We ran r2SCAN+rVV10 on Ag2GaSe2I (Cc) and found that its mean atomic volume is 25.7 Å³/atom.
We ran r2SCAN meta-GGA on TaIr2B2 (Cc) and found that its mean atomic volume is 11.5 Å³/atom.
When CsBiOSe (Cmc21) is calculated with HSE06 hybrid DFT, the mean atomic volume is 31.1 Å³/atom.
When LaNi2H5 (Cmm2) is calculated with r2SCAN meta-GGA, the mean atomic volume is 9.4 Å³/atom.
We ran r2SCAN meta-GGA on potassium dithionate (K2S2O6) (P321) and found that its mean atomic volume is 17.4 Å³/atom. In the lab, it shows a volume of 17.40 Å³/atom (diffraction).
We ran r2SCAN meta-GGA on ScZr2In (P4/mmm) and found that its mean atomic volume is 22.4 Å³/atom.
We ran r2SCAN meta-GGA on Li2ReRu2Ir3 (P-6m2) and found that its mean atomic volume is 13.8 Å³/atom.
We ran r2SCAN meta-GGA on glauberite (sodium calcium sulfate) and found that its mean atomic volume is 12.6 Å³/atom. When Na2Ca(SO4)2 (C2/c) is measured, the volume is 12.88 Å³/atom (diffraction).
We ran r2SCAN+rVV10 on KTlSb2Te4 (R-3m) and found that its mean atomic volume is 34.2 Å³/atom.
We ran r2SCAN meta-GGA on NiAs-type BeTe (P63/mmc) and found that its mean atomic volume is 19.4 Å³/atom.
When SrGa2Al2 (I4/mmm) is calculated with r2SCAN+rVV10, the mean atomic volume is 20.7 Å³/atom.
We ran r2SCAN+rVV10 on (NH4)2CuBr3 (Pnma) and found that its mean atomic volume is 13.3 Å³/atom.